DFT results

orthorhombic CsGdHgSe3 (No. 63) by r²SCAN+D3 => calculated band-gap energy 1.9 eV [experimental value: band gap 2.53 eV (orthorhombic, single crystal, (001) face)]
rhombohedral AgBiP2Se6 (No. 148), on the r2SCAN+rVV10 structure by r²SCAN0 => calculated E_g^dir 2.88 eV [experimental value: smallest direct gap 1.67 eV (at 20 K, by thermoreflectance, on a thin flake)]
scheelite-type strontium molybdate (No. 88) by DFT (LDA) => highest Γ-point phonon frequency including LO-TO splitting 919 cm^-1
monoclinic K3SmAs2S8 (No. 15) by SCAN => cell volume per atom 28 Å³ per atom [experimental value: volume 27.49 Å³/atom (220 K, diffraction)]